First-principles data

Calculations on laurite (ruthenium disulphide) (9 GPa) with DFT (PBEsol) yield a volume of 14 Å³/atom. In experiments on RuS2 (Pa-3) at ambient pressure, the volume is 14.72 Å³/atom (diffraction).